Calculated properties

Task: estimate the HSE result for Cs₂RbBiF₆ (Fm3̄m).
Answer: E_f -2.69 eV per atom

Experimentally, CrN (Fm-3m) has a formation enthalpy of -125 kJ/mol (298 K).
Task: estimate the LDA result for CrN (P6̄m2) (remark: doubtful: it includes the strain energy of another functional's geometry).
Answer: E_f -0.96 eV per atom

Q: What does MACE-MPA-0 (machine-learned potential) give for CaCo₂AsP (I4mm) (remark: doubtful: it relaxed to a cell whose proportions differ from the given one's by over 8%)?
A: The E_f is -0.74 eV per atom.

Q: What does GGA-PBEsol give for Ga4As3Bi (P-43m)?
A: The E_f is -0.18 eV per atom.

Q: What does SevenNet-l3i5 (machine-learned potential) give for Ni₅TlP (P4/mmm)?
A: The E_f is -0.14 eV per atom.

Task: estimate the r²SCAN result for NbIr₂Ni (Cmcm) (remark: doubtful: it includes the strain energy of another functional's geometry).
Answer: E_f -0.52 eV per atom

Task: estimate the r2SCAN+SOC result for MgYRh₂Ge₂ (P3̄m1).
Answer: E_f -0.83 eV per atom

Task: estimate the GGA-PBEsol result for InGa₄P₂As₃ (Imm2).
Answer: E_f -0.30 eV per atom

Task: estimate the GGA-PBEsol result for Mo₂Cr₃Fe (R3̄m).
Answer: E_f 0.04 eV per atom

Q: What does GGA-PBEsol give for BaCoC₂O₆ (R3̄m) (in the ferromagnetic phase)?
A: The E_f is -1.71 eV per atom.

Task: estimate the mBEEF result for Na₂TaNbO₆ (Imm2) (remark: doubtful: it includes the strain energy of another functional's geometry).
Answer: E_f -2.79 eV per atom

Task: estimate the HSE result for Na₄Ag₂I₅Cl (C2/m).
Answer: E_f -1.16 eV per atom

Task: estimate the GGA-PBEsol result for Ir2Co3PtAl2 (Pmmm).
Answer: E_f -0.32 eV per atom

Q: What does r2SCAN+rVV10 give for In3AlSb4 (Pc) (remark: doubtful: it includes the strain energy of another functional's geometry)?
A: The E_f is -0.20 eV per atom.

Task: estimate the rVV10 result for C₂₄H₂₀ClNO₂Se₂ (P1̄).
Answer: E_f -0.12 eV per atom

Task: estimate the r²SCAN result for Fe₇Sn (I4/mmm).
Answer: E_f 0.03 eV per atom

Q: What does r²SCAN give for Co₅NiSe₈ (F4̄3m)?
A: The E_f is -0.34 eV per atom.

Q: What does MACE-MPA-0 (machine-learned potential) give for Ru2Ge (P-62m)?
A: The E_f is 0.06 eV per atom.

Task: estimate the HSE result for Hf₃PN (Cmcm).
Answer: E_f -1.43 eV per atom

Q: What does r²SCAN give for Fe3IrN (Pm-3m) (remark: doubtful)?
A: The E_f is -0.08 eV per atom.

Experiment gives FeCo2Ge (Fm-3m) a formation enthalpy of -46.39 kJ/mol (powder, 298 K, high-temperature direct synthesis calorimetry).
Task: estimate the GGA-PBEsol result for FeCo2Ge (P4/mmm).
Answer: E_f -0.15 eV per atom

Task: estimate the MACE-MPA-0 (machine-learned potential) result for KTmO2 (R-3m).
Answer: E_f -2.96 eV per atom

Q: What does MS-B86bl give for BaVCoP₂ (I4̄m2) (remark: doubtful: it includes the strain energy of another functional's geometry)?
A: The E_f is -0.80 eV per atom.

Task: estimate the GGA-PBEsol result for Ni₄CuAl₃ (P4/mmm).
Answer: E_f -0.53 eV per atom

Task: estimate the GGA-PBEsol result for Y₂SbO₂ (I4/mmm).
Answer: E_f -2.82 eV per atom

Measurements on AgTlTe2 (I-4m2) find a formation enthalpy of -71.51 kJ/mol (298 K, EMF).
Task: estimate the AM05 result for chalcopyrite AgTlTe₂ (remark: doubtful: it includes the strain energy of another functional's geometry).
Answer: E_f -0.05 eV per atom

Task: estimate the GAM result for BiAlO₃ (P2₁/m).
Answer: E_f -1.77 eV per atom

Q: What does r²SCAN give for Fe₂Ni₉Si (P4/mmm)?
A: The E_f is -0.22 eV per atom.

Q: What does mBEEF give for NaLi₂AcP₂ (P3̄m1)?
A: The E_f is -1.06 eV per atom.

Q: What does r²SCAN give for Na₂H₄InO₄I (P4/nmm)?
A: The E_f is -1.40 eV per atom.

Q: What does GGA-PBEsol give for Rb₂NaCrI₆ (P3̄m1)?
A: The E_f is -1.17 eV per atom.

Task: estimate the r²SCAN result for SnVS₃Se (Pm) (remark: doubtful: it includes the strain energy of another functional's geometry).
Answer: E_f -0.65 eV per atom